Calculated properties

Formula & Symmetry & System & measured & Theory & Remark & Result \\
\hline
zincospiroffite (Zn$_{2}$Te$_{3}$O$_{8}$) & - & - & formation enthalpy = -1722 kJ/mol (powder, 298.15 K, acid-solution calorimetry in 5 N HCl) & r²SCAN+rVV10 & - & formation enthalpy -1.3 eV per atom \\
B2 ScIr & Pm$\bar{3}$m & - & a = 3.206 Å (diffraction) & r²SCANh & - & a-axis lattice constant 3.206 Å \\
B1 rubidium iodide & - & structure relaxed with r2SCAN+rVV10 & band gap = 6.1 eV (rocksalt) & LC-ωPBE & - & calculated bandgap energy 9.8 eV \\
orthorhombic BaEu$_{2}$ZnO$_{5}$ & Pnma & - & - & PBEsol+U & of the electrons alone, at long wavelengths, on the crystal relaxed again in that, with a U of 8.8 eV on Eu & refractive index 2.19; birefringence 0.0349 \\
corundum-type titanium(III) oxide & R$\bar{3}$c & - & shear modulus = 94.5 GPa, Poisson's ratio = 0.303 (α-Al2O3 type, 300 K, Hill average of single-crystal constants, ultrasonic pulse) & PBEsol & - & G (polycrystalline average) 89.1 GPa; aggregate Young's modulus 237 GPa; ν$_{iso}$ 0.330; second-order elastic constant C$_{11}$ 353 GPa; second-order elastic constant C$_{12}$ 181 GPa; second-order elastic constant C$_{13}$ 174 GPa \\
eulytine (bismuth orthosilicate) & - & - & optical gap = 4.35 eV (single crystal, transmission cut-off wavelength) & HSE06, corrected for spin-orbit coupling & - & calculated bandgap energy 4.8 eV \\
rocksalt europium(II) sulfide & - & - & zone-centre TO phonon = 178 cm⁻¹ (300 K) & HSE06 & - & transverse optical phonon frequency at the Γ point 169 cm-1 \\
titanium aluminum carbide 312 MAX phase & - & - & - & revTPSS & the same as without the splitting, since it is a metal in revTPSS & highest vibrational frequency at Γ including longitudinal-transverse optical splitting 671 cm-1 \\
monoclinic cesium bismuth telluride & C2/m & - & a = 51.92, b = 4.402, c = 14.512 Å (single crystal, 293 K, single-crystal X-ray diffraction, on the paper's own axes) & vdW-DF-cx & - & a-axis lattice constant 51.653 Å; lattice constant b 4.382 Å; lattice parameter c 14.398 Å; ∠(a, c) 101.51 degrees \\
Cu2Sb-type dimanganese antimonide & - & - & volume = 18.17 Å³/atom (diffraction) & PET-OMat (a learned potential that was trained on PBE), at its own relaxed structure and not DFT's & - & average volume per atom 17 Å³ per atom \\
α-InCl & P213 & on the r2SCAN+rVV10 structure & - & G0W0 and the Bethe-Salpeter equation, for the lowest exciton, which may be dark or indirect & - & calculated optical bandgap (E$_{g}$^opt) 3.04 eV \\
defect chalcopyrite HgIn$_{2}$Te$_{4}$ & I$\bar{4}$ & structure relaxed with r2SCAN+rVV10 & band gap = 0.86 eV (defect chalcopyrite (uncertain), 298 K) & PBEsol-1/2 & - & calculated minimum direct energy gap 1.39 eV \\